Ge2Bi2Te5 (Cm); SevenNet-0 (machine-learned potential); volume 33.7 A^3/atom
cubic intermetallic ZrNi4Zn (F-43m), +1.6% strain applied along the [001] axis; SevenNet-0 (machine-learned potential); elastic strain energy 1.125 meV/atom; uniaxial stress (tension positive) 1.748 GPa
orthorhombic lead titanium tin oxide Pb2TiSnO6 (Amm2); LDA+U; theoretical electronic band gap 2.06 eV
trigonal titanium oxide TiO2 (P3_221), biaxial ε_∥ = -1.5%, (0001) plane; GFN1-xTB (tight binding); theoretical lowest direct band-gap energy E_dir 3.208 eV; vs measured: unstrained TiO2 (anatase, I41/amd): smallest direct gap 3.5 eV
cubic WCaBa2O6, biaxial ε_∥ = +0.8%, (001) plane; HSE06@PBE; theoretical lowest direct band-gap energy E_dir 4.652 eV; vs measured: unstrained WCaBa2O6 (I4/m): band gap 3.6 eV (powder, diffuse reflectance)
gallium arsenide GaAs; bond-order (force field); G_Hill 40.84 GPa; VRH-averaged elastic modulus E 103.8 GPa; relative energy vs. the wurtzite polymorph 0.00 meV/atom; vs measured: shear modulus 47 GPa (polycrystal, 298 K), Young's modulus 124 GPa
hexagonal intermetallic BaSn5 (P6/mmm); DFT-PBE (remark: without LO-TO splitting); maximum zone-center phonon frequency (no LO-TO splitting) 120 cm⁻¹
orthorhombic intermetallic ScNbMo2Fe2 (Imm2), -0.5% strain applied along the [010] axis; SevenNet-l3i5 (machine-learned potential); volume 15.6 A^3/atom
delta-TaN (Fm-3m); HSEsol; theoretical electronic band gap 0.00 eV; vs measured: band gap 0 eV (NaCl type, a metal, no gap)
GeZrN2 (P-6m2); DFT-PBEsol; avg. Fermi velocity v_F 2.595 10⁵ m/s
W2SeTe3 (P-6m2), P3m1 order with 0% unlike pairs; DFT (LDA); hole effective mass (harmonic mean over directions) 0.509 m₀
RuAuGe2 (Pmn21); PET-OMat-S (machine-learned potential); volume 16.9 A^3/atom
monoclinic ZrGeSi2O8 (C2/m), under 4 GPa; DFT-PBEsol; hole effective mass (harmonic mean over directions) 1.475 m₀
trigonal magnesium cadmium mercury telluride MgCdHgTe3 (P3m1); DFT-PBEsol; volume 34.1 A^3/atom
monoclinic lithium thallium bismuth selenide LiTl2Bi3Se6 (C2/m), biaxial ε_∥ = +0.75%, (010) plane; HSE06@PBE; theoretical lowest direct band-gap energy E_dir 1.117 eV
tetragonal thallium aluminum antimonide TlAlSb2 (P-4m2), in the InAlSb2 lattice; DFT-PBE; lowest Γ-point phonon frequency excluding acoustic modes (imaginary reported as negative) 30.64 cm⁻¹